First-principles data

zinc-blende cadmium telluride [No. 216] / DFT (PBE) / bulk modulus B0 35 GPa; vs measured: bulk modulus = 42.1 GPa
2H-CuInO2 [P63/mmc] / PET-OMat-S (machine-learned potential) / mean atomic volume 14.2 Å^3/atom; vs measured: CuInO2 (R-3m): volume = 13.60 Å³/atom (diffraction)
tetragonal yttrium oxychloride [No. 129], -1.5% (001) biaxial strain / GW (G₀W₀@PBEsol) / calculated smallest direct gap 6.569 eV
Mn3SSe2 [C2/m], +3% biaxial strain in the (010) plane / MACE-MPA-0 (machine-learned potential) / strain energy per atom 10.70 meV per atom / average in-plane stress (σxx + σyy)/2 (tensile > 0) 2.962 GPa